When Mo1 Ni1 Ru1 W1 in Pmm2 (+1.6% uniaxial strain along [010]) is calculated with AM05, the electronic DOS in a window of about ±0.2 eV centered on the Fermi energy is 0.961 states/eV per atom, the mean carrier speed at the Fermi energy is 3.507 10⁵ m/s, the E(ε) − E(0) is 4.281 meV atom⁻¹ and the stress along the uniaxial loading direction (positive for tension) is 6.175 GPa.
We ran hybrid DFT (HSE06) on Ag1 Ba1 Cu1 Pb2 in P4/nmm and found that its lowest zone-center optical phonon frequency (negative if imaginary) is 20.74 1/cm.
We ran hybrid DFT (HSE06) on Ga2 Ti1 Zn1 in P4/mmm and found that its elastic constant C13 is 61.48 GPa, its elastic constant C33 is 228.0 GPa, its elastic constant C44 is 66.61 GPa, its ν_H is 0.229, its longitudinal sound velocity v_l (polycrystalline) is 5.541 km s⁻¹ and its isotropic aggregate V_S is 3.284 km s⁻¹.
We ran DFT (r2SCAN) on Hf1 Nb2 Pd15 Si3 in Cmmm and found that its d_max from Si to its first coordination shell is 2.455 Å.
When Co2 Pb3 in P-4c2 is calculated with SevenNet-0 (machine-learned potential), the lowest zone-center optical phonon frequency (negative if imaginary) is -59.99 1/cm.
We ran mBJ on Cd5 S4 Se1 in I4/m (-1% uniaxial strain along [001]) and found that its energy at which optical absorption first reaches 10 per micrometre is 3.416 eV, its reflectivity at 589 nm is 21.52 %, its refractive index n (λ = 589 nm) is 2.731, its absorption index k at 589 nm is 0.002, its refractive index n (λ = 193 nm) is 1.757 and its absorption index k at 193 nm is 1.725.
We ran hybrid DFT (HSE06) on Li2HgSiSe4 in C2 and found that its D_calc is 4.752 g/cm^3 and its mean nearest-neighbor separation is 2.400 Å.
When As1 B6 P3 Sb2 in P3m1 is calculated with r2SCAN+D4, the average volume per atom is 14.0 Å^3/atom.
When In3 Ni2 in P-3m1 (-2.4% uniaxial strain along [0001]) is calculated with DFT (r2SCAN), the average volume per atom is 17.5 Å^3/atom. Experiment gives unstrained In3 Ni2 (P-3m1) a volume of 17.65 Å³/atom (diffraction).
When As1 Cd1 Cu1 in I41md is calculated with DFT (PBEsol), the electronic DOS in a window of about ±0.2 eV centered on the Fermi energy is 0.346 states/eV per atom.
When Cd1 Cs1 Mg3 Sb3 in Pmm2 is calculated with DFT (PBEsol), the K_0 is 24 GPa.
When N3 O1 Ta1 Y2 in Immm (at 5 GPa) is calculated with N12-SX, the calculated smallest direct gap is 1.290 eV.
When Al2 Ga1 Lu1 N4 in Cmmm is calculated with revTPSS, the average volume per atom is 9.8 Å^3/atom.
When Ta2CoNiSi2 in R-3m is calculated with DFT (PBEsol), the lowest zone-center optical phonon frequency (negative if imaginary) is 121.6 1/cm.
When Ag2Pd2SbAs in P4mm is calculated with hybrid DFT (HSE06), the electronic DOS in a window of about ±0.2 eV centered on the Fermi energy is 0.333 states/eV per atom.
We ran GW (G0W0@r2SCAN) on Ag3 Bi4 La3 in I-43d and found that its calculated VBM–CBM gap is 0.84 eV.
We ran HISS on TiMo8 in I4/mmm and found that its electronic DOS in a window of about ±0.2 eV centered on the Fermi energy is 0.343 states/eV per atom.
When Hf3 O8 Zr1 in P-4m2 is calculated with optB88-vdW, the calculated VBM–CBM gap is 4.22 eV.
When Al1 In1 Na2 Se4 in I-4 is calculated with OFR2, the average volume per atom is 27.7 Å^3/atom.
When Mg1 Pb4 Se4 Te1 in I4mm is calculated with DFT (r2SCAN), the electron band mass is 0.28 m_e.
We ran DFT (PBEsol) on As1 C2 Cu1 Mn4 in P-6m2 (on the lattice of Mn4AuC2As) and found that its K_0 is 142 GPa.
When S1 Se2 Sn2 Te1 Zn2 in P3m1 is calculated with r2SCAN+rVV10, the average volume per atom is 27.7 Å^3/atom.
We ran hybrid DFT (HSE06) on As2 La2 Ni2 Si1 Sn1 in P4mm and found that its lowest zone-center optical phonon frequency (negative if imaginary) is 38.19 1/cm.
When At2 Mg1 in P-3m1 is calculated with r2SCAN+D3(BJ), the formation energy is -1.23 eV atom⁻¹.
When O12 Sn1 Sr4 Zr3 in P4/mmm (at 2 GPa) is calculated with HSEsol, the calculated VBM–CBM gap is 4.70 eV.
We ran MGGAC on Br6 Li2 Re1 in P-31m (remark: not the ground state) and found that its largest single-site spin moment (m_max) is 2.441 μ_B.
We ran rev-vdW-DF2 on OsCl4 (osmium tetrachloride) in Cmmm (-1% biaxial strain in the (001) plane) and found that its magnetic moment is 0.00 μ_B/atom.
We ran hybrid DFT (HSE06) on Cl5 Mo1 O1 Rb2 in I4mm and found that its largest single-site spin moment (m_max) is 0.896 μ_B.
We ran PET-MAD-S 1.6 (machine-learned potential) on Ag8 In1 in I4/mmm and found that its average volume per atom is 17.9 Å^3/atom.
We ran PET-OMat-S (machine-learned potential) on Ba2 Ga1 Zn7 in P-4m2 and found that its G_VRH is 13.42 GPa, its E_Hill is 36.11 GPa, its elastic constant C11 is 61.09 GPa, its elastic constant C12 is 25.83 GPa, its elastic constant C13 is 33.50 GPa and its elastic constant C33 is 43.53 GPa.
When Mn1 Pd1 in P4/mmm is calculated with DFT (LDA), the electronic DOS in a window of about ±0.4 eV centered on the Fermi energy is 0.794 states/eV per atom and the largest single-site spin moment (m_max) is 3.236 μ_B. In the lab, Mn1 Pd1 (CuAuI type, P4/mmm) shows an ordered moment of 4.4 μB (for Mn, 298 K, neutron diffraction).
We ran SevenNet-l3i5 (machine-learned potential) on NaCdF3 in R3c (+1% uniaxial strain along [11-20]) and found that its E(ε) − E(0) is 0.249 meV atom⁻¹ and its stress along the uniaxial loading direction (positive for tension) is 0.540 GPa.